Computed values

ZnCdSSe (space group P3m1, trigonal), neutral Se vacancy defect, 36-site supercell by HSE06@PBE -> calculated widest gap near the Fermi level 2.515 eV, calculated gap between filled and empty levels 2.515 eV; vs expt.: Cd0.5Zn0.5S0.5Se0.5 (wurtzite, P63mc): band gap = 2.43 eV (film, 300 K, optical transmission)
gamma-cuprous bromide, Ni replacing Cu, 1 in every 16 substituted by LDA+U -> calculated widest gap near the Fermi level 0.617 eV, calculated gap between filled and empty levels 0.000 eV; vs expt.: undoped CuBr (F-43m): optical gap = 2.97 eV (the lowest exciton, extrapolated to 0 K)
Ge2STe (space group Cm, monoclinic) by DFT-PBE -> calculated widest gap near the Fermi level 0.681 eV, calculated gap between filled and empty levels 0.681 eV
ZnCdMgO3 (space group P21/m, monoclinic), neutral Zn-on-Mg antisite, 24-site supercell by DFT-PBEsol -> calculated widest gap near the Fermi level 0.727 eV, calculated gap between filled and empty levels 0.727 eV
WMoS4 (space group P-6m2), neutral S vacancy (next to 3 W), under +2.25% of biaxial strain in the (0001) plane, 24-atom cell by HSE06@PBE -> calculated widest gap near the Fermi level 0.776 eV, calculated gap between filled and empty levels 0.776 eV; vs expt.: undoped WMoS4 (alloy, P63/mmc): band gap = 1.4 eV (photoluminescence at ambient conditions)
WS2 (space group P63/mmc), Cl substituting for S, 1 in 16 by GFN1-xTB (tight binding) -> calculated widest gap near the Fermi level 1.270 eV, calculated gap between filled and empty levels 0.000 eV; vs expt.: WS2 (layered van der Waals crystal, P63/mmc): band gap = 1.4 eV (300 K, ionic liquid-gated ambipolar transistor transfer curves)
HfSn2SiO8 (space group Cmmm), P substituting for O (next to 1 Si), 1 in 16 by DFT-PBEsol -> calculated widest gap near the Fermi level 0.572 eV, calculated gap between filled and empty levels 0.572 eV
LiPSe2 (space group Cc), neutral Li-on-P antisite, under +2.4% of biaxial strain in the (100) plane (on the ordered crystal's own axes), 32-atom cell by PBEsol+D3(BJ) -> calculated widest gap near the Fermi level 0.219 eV, calculated gap between filled and empty levels 0.061 eV